DFT (PBEsol) run on rhombohedral Mg2AlNbO6 [R3, No. 146] finished: directionally averaged hole effective mass (harmonic mean) = 1.631 mₑ
DFT (r2SCAN) run on rhombohedral MgZn3STe3 [R3m, No. 160] finished: density ρ = 4.848 g/cm3, mean nearest-neighbour distance = 2.507 Å, a-axis lattice constant = 8.468 Å, c-axis length = 10.51 Å, mean distance between the magnesium site and the 4 closest atoms = 2.682 Å
hybrid DFT (HSE06) run on monoclinic Lu4S4TeSe [C2/m, No. 12] finished: theoretical min. direct gap = 2.877 eV
BEEF-vdW run on trigonal MoVS2Se2 [P3m1, No. 156], at 4 GPa finished: net spin moment = 0.14 Bohr magnetons per atom
SevenNet-l3i5 (machine-learned potential) run on tetragonal Ti4Zn [I4/mmm, No. 139] finished: E_form = -0.11 eV/atom
r2SCAN-L run on 4H hexagonal Ag finished: DOS within ~0.2 eV of E_F = 0.280 states/eV per atom, Fermi velocity averaged over the Fermi surface = 13.68 10⁵ m/s
DFT (PBEsol) run on cubic AlN [F-43m, No. 216], +2% biaxial strain in the (001) plane finished: atomic volume = 10.7 Å³ per atom; vs experiment: unstrained AlN (P63mc): volume = 10.43 Å³/atom (diffraction)
DFT (LDA) run on trigonal BaSrCd2Zn2 [P-3m1, No. 164] (remark: doubtful) finished: DOS within ~0.2 eV of E_F = 0.827 states/eV per atom